Calculated properties

RbNS3 (R3m) was studied in PBEsol, where its formation energy equals -0.04 eV per atom. Within LDA, orthorhombic ordered HgS0.5Te0.5 (Pmn2_1, orthorhombic) (under 1.5 GPa) is found to have a volume of 28.2 Å³ per atom. tetragonal BeCdO2 (I-42d, tetragonal) (under 12 GPa) was studied in HSE06, where its calculated band gap equals 3.14 eV. trigonal GeSi3Sn2 (P3m1, trigonal) was studied in LDA, where its lowest optical phonon at the zone centre (negative if imaginary) equals 53.73 cm⁻¹. tetragonal MgPd2Pt (P4/mmm, tetragonal) was studied in optPBE-vdW, where its lowest optical phonon at the zone centre (negative if imaginary) equals 116.6 cm⁻¹. rhombohedral CMgTa2 (R-3m, rhombohedral) was studied in PET-OMAD-S (machine-learned potential) (remark: without LO-TO splitting), where its highest zone-center phonon frequency equals 720 cm⁻¹. monoclinic O6SrW2 (C2/m, monoclinic) (-1% (001) biaxial strain) was studied in HSE06, where its calculated smallest direct gap equals 2.601 eV, its energy relative to the unstrained cell equals 2.752 meV/atom and its mean in-plane stress, positive in tension equals -3.148 GPa. tetragonal LiNSSr2 (P4/mmm, tetragonal) (at the lattice parameters of LiCa2NS) was studied in r2SCAN, where its reflectance at 589 nm equals 20.09 %, its refractive index at 589 nm equals 2.564, its extinction coefficient at 589 nm equals 0.366, its refractive index at 193 nm equals 1.990 and its extinction coefficient at 193 nm equals 1.231. orthorhombic CHf2N2V2 (Imm2, orthorhombic) was studied in PBEsol, where its bulk modulus equals 237 GPa. orthorhombic CdCl3FKRb (Imm2, orthorhombic) was studied in SevenNet-l3i5 (machine-learned potential), where its highest zone-centre vibration of the computed cell equals 342.0 cm⁻¹. tetragonal CuPt2Y (P4/mmm, tetragonal) (at the lattice parameters of YPt2Pd) was studied in PBEsol, where its resistivity at 300 K equals 9.6 μΩ cm. W4Mo (Fmmm) (+2.4% uniaxial strain along [010]) was studied in r2SCAN+SOC, where its density of states within about 0.2 eV of the Fermi level equals 0.413 states/eV per atom. rhombohedral Cd2Pb3SeTe4 (R-3m, rhombohedral) was studied in TM, where its formation energy equals -0.38 eV per atom. Within PET-MAD-S 1.6 (machine-learned potential), Au3Cu (Pm-3m) (+2% biaxial strain in the (110) plane, other dimensions held) (remark: without LO-TO splitting) is found to have a highest zone-center phonon frequency of 138 cm⁻¹. Within r2SCAN+SOC, tetragonal NbPd (P4/nmm, tetragonal) is found to have a volume of 16.5 Å³ per atom. Ga4Al2P3As3 (P-4m2) (+1.5% uniaxial strain along [100]) was studied in r2SCAN, where its volume equals 21.7 Å³ per atom. tetragonal HfMnPdTi (P4mm, tetragonal) was studied in HSE06, where its density of states within about 0.2 eV of the Fermi level equals 0.505 states/eV per atom, its mean Fermi velocity equals 4.593 10⁵ m/s, its shear modulus (Hill average) equals 71.37 GPa, its Young's modulus (Hill average) equals 188.2 GPa, its elastic constant C11 equals 285.0 GPa and its elastic constant C12 equals 94.20 GPa. Within HSE12, tetragonal CGe3Pb4 (P-4m2, tetragonal) is found to have a volume of 27.8 Å³ per atom. Within PBEsol, orthorhombic CuFr2Li2Po4Zn (C222, orthorhombic) is found to have a volume of 32.1 Å³ per atom. Within HSE06, Na2HfSeO6 (R-3) is found to have a calculated smallest direct gap of 4.111 eV. antiperovskite Mn3NPt was studied in AM05 (remark: not the ground state), where its density of states within about 0.2 eV of the Fermi level equals 0.852 states/eV per atom, its spin polarisation near the Fermi level equals 32.14 % and its largest spin moment on one atom equals 3.087 μB. Within r2SCAN+rVV10, magnetite (Fe3O4) (Fd-3m) (at 15 GPa) is found to have a volume of 10.0 Å³ per atom. Experimentally, Fe3O4 (Fd-3m) at ambient pressure has a volume of 10.53 Å³/atom (8 K, diffraction). Within PBEsol+D3, trigonal RbSbSn (P3m1, trigonal) (remark: doubtful: the gap is so narrow that the bands may be inverted) is found to have a mean electron effective mass of 0.25 electron masses. Within r2SCAN, YVOSe2 (C2/m) (at 5 GPa) is found to have a lowest optical phonon at the zone centre (negative if imaginary) of 86.20 cm⁻¹. Within PET-OMat-S (machine-learned potential), cubic CoMn (Pm-3m, cubic) is found to have a highest zone-centre vibration of the computed cell of 296.9 cm⁻¹. Within PBEsol, cubic GaLi3 (Fm-3m, cubic) (-3.6% biaxial strain parallel to (110), zero out-of-plane strain) is found to have a calculated band gap of 0.00 eV. orthorhombic Mg2O4Pd (Cmmm, orthorhombic) was studied in LDA, where its bulk modulus equals 126 GPa. Ga2AlNAs2 (P3m1) was studied in r2SCAN+SOC, where its volume equals 18.9 Å³ per atom. Within PET-OMat-S (machine-learned potential), tetragonal AgBaGa6 (P4/mmm, tetragonal) (remark: without LO-TO splitting) is found to have a highest zone-center phonon frequency of 190 cm⁻¹. Within LDA, orthorhombic B4In2N3P3 (C222, orthorhombic) is found to have a calculated band gap of 0.00 eV. Within HSE06, tetragonal F4Nb (I4/mmm, tetragonal) (-2% strain applied along the [100] axis) is found to have a calculated band gap of 0.00 eV. trigonal La3STe2 (P-3m1, trigonal) (under 2 GPa) was studied in LDA, where its density of states within about 0.2 eV of the Fermi level equals 0.622 states/eV per atom.